AlO$_3$Si in P$\bar{3}$1m, (10$\bar{1}$0) face, 4.1 Å slab by hybrid DFT (HSE06) => calculated VBM–CBM gap 4.39 eV
LaN$_2$OTa in Pmc2$_1$ by HISS => calculated VBM–CBM gap 2.54 eV [experiment: LaN2OTa (perovskite): optical gap 2.0 eV (powder, from absorption onset wavelength, diffuse reflectance)]
AgAl$_4$Ni$_3$ in P4/mmm by DFT-PBEsol => calculated VBM–CBM gap 0.00 eV
K2CuNbSe4 in Fddd, (100) surface, 7.1 Å film by rev-vdW-DF2 (remark: doubtful: a missing or small moment may come from starting with too little spin, or none) => calculated VBM–CBM gap 0.00 eV
Ba$_8$La in I4/mmm, (100) face, 6.3 Å slab by DFT-PBEsol => calculated VBM–CBM gap 0.00 eV
Cu$_2$Yb in I4$_1$/amd by DFT-PBEsol (remark: 4f levels left out) => calculated VBM–CBM gap 0.00 eV
AuCo$_2$CuN in P4/mmm by hybrid DFT (HSE06) => calculated VBM–CBM gap 0.00 eV
Nb$_3$Te$_8$W, isolated sheet by DFT-PBEsol => calculated VBM–CBM gap 0.00 eV
Au$_6$Cu$_5$ in Immm, (001) face, 17.8 Å slab by hybrid DFT (HSE06) => calculated VBM–CBM gap 0.00 eV
CsNbTe$_4$Tl$_2$ in I$\bar{4}$2m, (100) face, 12.3 Å slab by hybrid DFT (HSE06) => calculated VBM–CBM gap 1.77 eV
CuAgAu2Ga4O8 in C2/m by OFR2 => calculated VBM–CBM gap 0.49 eV
MoNbTi in P3m1, (11$\bar{2}$0) face, 4.5 Å slab by DFT-PBEsol => calculated VBM–CBM gap 0.00 eV
MgZn2S2Se in Imm2, (010) surface, 11.8 Å film by DFT (LDA) => calculated VBM–CBM gap 2.03 eV
CaIn$_2$Ir in Cmcm by hybrid DFT (HSE06) => calculated VBM–CBM gap 0.00 eV
AgCu$_2$PS$_4$ in Pmn2$_1$ by HSEsol => calculated VBM–CBM gap 2.46 eV
NbPd in C2/m, (100) face, 4.5 Å slab by MS1 => calculated VBM–CBM gap 0.00 eV
Ag$_4$SiTe$_6$Ti in Cm by PBE0 => calculated VBM–CBM gap 1.51 eV
Mo$_4$Ta$_5$W in P4/mmm, (110) face, 9.0 Å slab by HISS => calculated VBM–CBM gap 0.00 eV
Ni2AlP in P21/c, (010) surface, 10.9 Å film by hybrid DFT (HSE06) => calculated VBM–CBM gap 0.00 eV
As$_2$BaIr$_2$ in I4/mmm, (100) face, 6.1 Å slab by HISS+SOC => calculated VBM–CBM gap 0.00 eV
GeO$_4$Si in Cmmm by GW (G0W0@r2SCAN) => calculated VBM–CBM gap 6.13 eV
CoCu$_2$Sc$_3$ in Cmmm by DFT (LDA) => calculated VBM–CBM gap 0.00 eV
Co$_5$Cr, film with its surfaces parallel to the (100) planes, approximately 7 Å thick, {110} in cubic notation, with rhodium replacing the outermost cobalt by DFT (LDA) (remark: doubtful) => calculated VBM–CBM gap 0.00 eV
AlAu$_2$BaGa in I$\bar{4}$m2, (100) face, 6.7 Å slab by hybrid DFT (HSE06) => calculated VBM–CBM gap 0.00 eV
AuInMgTe$_3$ in P1 by hybrid DFT (HSE06) => calculated VBM–CBM gap 0.69 eV
Nb2Ru3In in P4/mmm, (110) surface, 4.5 Å film by hybrid DFT (HSE06) => calculated VBM–CBM gap 0.00 eV
BaCa3O4 in Pm-3m by r2SCAN+rVV10 => calculated VBM–CBM gap 2.70 eV
Cl$_6$Pb$_2$Pd in P2$_1$/c, (001) face, 12.1 Å slab by HISS+SOC => calculated VBM–CBM gap 3.65 eV
Ba3In2O4S2 in I4/mmm, (101) surface, 8.4 Å film by HISS => calculated VBM–CBM gap 2.10 eV
I$_2$RbTl in R$\bar{3}$m by hybrid DFT (HSE06) => calculated VBM–CBM gap 3.90 eV
LiTaO3 in Cmcm, (010) surface, 11.3 Å film by DFT-PBEsol => calculated VBM–CBM gap 0.00 eV [experiment: bulk LiTaO3 (R3c): band gap 4.71 eV (UV absorption edge)]
Ba$_2$F$_6$Mg in P$\bar{3}$m1 by GW (G0W0@PBEsol) => calculated VBM–CBM gap 10.70 eV